Calculated properties

formula; symmetry; method; remark; calculated band gap [eV]; measured
ordered Ge0.75Si0.25; P-4m2; revPBE; doubtful: the gap is so narrow that the bands may be crossed or inverted; 0.1; -
InSc2N3; P-3m1; GW (G0W0@LDA); -; 2.2; -
zirconium silicon sulfide; P4/nmm; LDA; -; 0.0; band gap 0 eV (tetragonal layered, metallic, no gap)
BST50; Cm; GLLB-SC; -; 4.2; Ba0.5Sr0.5TiO3 (alloy, Pm-3m): optical gap 3.96 eV (film)